DFT results

## Zn₃SeTe₂ in #119
Stillinger-Weber (force field) results
volume: 26.5 Å³/atom

## ScZnTlC₂ in #115, at 15 GPa
PET-OMAD-S (machine-learned potential) results
volume: 14.1 Å³/atom

## MgSnO2 in P4mm
rev-vdW-DF2 results
volume: 17.6 Å³/atom

## beta-silicon carbide
PBE+D3(BJ) results
volume: 10.3 Å³/atom
observed: volume 10.35 Å³/atom (diffraction)

## PdZn₃ in #187
DFT-PBEsol results
volume: 14.2 Å³/atom

## CrFePtNi in #25, biaxially strained by +1.5% in the (100) plane
DFT-r2SCAN results
volume: 13.2 Å³/atom

## In3GaTe2Se2 in P3m1, +2.4% biaxial strain in the (0001) plane
r²SCAN+D3(BJ) results
volume: 32.4 Å³/atom

## MoAg in #65
AM05 results
volume: 15.8 Å³/atom

## SrTiGeO₅ in #14, biaxially strained by +1.2% in the (001) plane
DFT-PBEsol results
volume: 12.9 Å³/atom
observed: unstrained SrTiGeO5 (P21/c): volume 12.75 Å³/atom (diffraction)

## CaAl₂Si₂ in #164
SevenNet-l3i5 (machine-learned potential) results
volume: 21.2 Å³/atom
observed: volume 21.11 Å³/atom (diffraction)

## YMnNi2Pb2 in Amm2
DFT-PBE results
volume: 19.5 Å³/atom

## PtNi₃Si₄ in #38
MACE-MPA-0 (machine-learned potential) results
volume: 12.3 Å³/atom

## Zn₄ZrSb₂As₂ in #123, biaxially strained by -1.5% in the (001) plane
PET-OMAD-S (machine-learned potential) results
volume: 21.3 Å³/atom

## wurtzite aluminum nitride in #186, uniaxially strained by -2.25% along [112̄0]
rev-vdW-DF2 results
volume: 10.5 Å³/atom
observed: unstrained AlN (P63mc): volume 10.43 Å³/atom (diffraction)

## rock-salt potassium bromide, at 2 GPa
MACE-MPA-0 (machine-learned potential) results
volume: 33.7 Å³/atom
observed: KBr (Fm-3m) at ambient pressure: volume 35.94 Å³/atom (diffraction)

## CdZnTe₂ in #156, biaxially strained by -2.4% in the (0001) plane
bond-order (force field) results
volume: 29.8 Å³/atom

## Hf₃N₂ in #160
DFT-PBE results
volume: 14.0 Å³/atom

## rhombohedral potassium niobate, uniaxially strained by -1% along [112̄0]
DFT-PBEsol results
volume: 12.8 Å³/atom
observed: unstrained KNbO3 (P4mm): volume 12.98 Å³/atom (diffraction)

## PdNi in #166, biaxially strained by -1.5% in the (0001) plane
CHGNet 0.3.0 (machine-learned potential) results
volume: 13.2 Å³/atom

## Ga₂AlSbAs₂ in #8
DFT-r2SCAN results
volume: 24.8 Å³/atom

## EuGeN₂ in #156
MACE-MPA-0 (machine-learned potential) results
remark: doubtful: it relaxed to a cell whose proportions differ from the given one's by over 8%
volume: 16.0 Å³/atom

## CoPdGe2 in Pmn21, -1.5% uniaxial strain along [100]
PET-MAD-S 1.6 (machine-learned potential) results
volume: 14.5 Å³/atom

## K2AgLuCl6 in Fm-3m, at 1 GPa
PET-OMat-S (machine-learned potential) results
volume: 28.7 Å³/atom

## ZrCo₆Ge₆ in #191
MACE-MPA-0 (machine-learned potential) results
volume: 13.4 Å³/atom
observed: volume 13.32 Å³/atom (diffraction)